Sr2ZrO2S2 (I4/mmm) by mBJ → onset of strong absorption (10 per μm) 3.778 eV, reflectance at 589 nm 14.88 %, refractive index at 589 nm 2.256, extinction coefficient at 589 nm 0.000, refractive index at 193 nm 2.584, extinction coefficient at 193 nm 1.180
PtAg3 (Pm-3m), sheared by +1.2% between the [001] and [110] axes by r2SCAN-L → density of states within about 0.2 eV of the Fermi level 0.261 states/eV per atom, mean Fermi velocity 9.189 10⁵ m/s, energy relative to the unstrained cell 0.321 meV/atom, shear stress 0.567 GPa
CaRuFeP2 (I-4m2) by r2SCAN meta-GGA → lowest optical phonon at the zone centre (negative if imaginary) 173.4 cm⁻¹
HfRh6Sn (P4/mmm) by mBEEF → density of states within about 0.2 eV of the Fermi level 0.675 states/eV per atom
CaMn2P2 (I4/mmm), +1% biaxial strain in the (001) plane, other dimensions held by TM → calculated band gap 0.00 eV
YNi3Si2 (P6/mmm) by DFT (PBEsol) → energy of formation -0.79 eV/atom
ordered Ba0.5Sr0.5ZrO3 (R3m), under an applied pressure of 15 GPa by MS0 (remark: doubtful: the cell's symmetry or starting geometry may have kept it from a lower structure) → calculated band gap 4.00 eV
VPt2Al4 (R-3m) by r2SCAN meta-GGA (remark: not the ground state) → energy of formation -0.92 eV/atom
C12H24MnN6O2S4 (P21/c) by optB88-vdW+U → largest spin moment on one atom 4.588 μB
NaAl2TaO6 (R-3) by SCAN → calculated smallest direct gap 5.065 eV
CoPtRh3Al3 (P4mm) by DFT (PBEsol) → lowest optical phonon at the zone centre (negative if imaginary) 82.09 cm⁻¹
thortveitite (Sc2Si2O7), under an applied pressure of 10 GPa by DFT (PBEsol) → volume 10.9 Å³/atom; vs experimental value: Sc2Si2O7 (C2/m) at ambient pressure: volume 11.47 Å³/atom (diffraction)
Hf2FeN (R-3m) by MACE-MPA-0 (machine-learned potential) → energy of formation -0.84 eV/atom
Fe2RuB3 (R32) by r2SCAN meta-GGA → lattice constant a 4.711 Å, lattice constant c 8.207 Å, density 7.745 g/cm³, mean distance to the nearest neighbour 2.042 Å
CsLaPb2O6 (P4/mmm) by SevenNet-0 (machine-learned potential) → bulk modulus 104 GPa
NaPbLaBr6 (P3) by DFT-LDA (remark: doubtful: it includes the strain energy of another functional's geometry) → energy of formation -1.84 eV/atom